At the r2SCAN level, NbMnH₇ (C2/c, monoclinic) shows a spin polarisation of a current along its best direction of 0.0 %, a largest altermagnetic splitting of 0.00 eV, a mean altermagnetic splitting of 0.000 eV and a lead of the best altermagnetic order over the best other of -7.5 meV per magnetic atom.

Experimentally, KFeO2 (Pbca) has a volume of 15.55 Å³/atom (diffraction). At the r2SCAN+U level, KFeO₂ (P2₁2₁2₁, orthorhombic) shows a volume of 15.6 Å³/atom.

As measured, AlBr3 (P21/c) has a volume of 34.16 Å³/atom (293 K, diffraction). According to r2SCAN, AlBr₃ (P2₁/c, monoclinic) has a volume of 35.5 Å³/atom.

At the r2SCAN+U level, LiFe3O4 (P1) shows a magnetic moment of 0.62 μB/atom.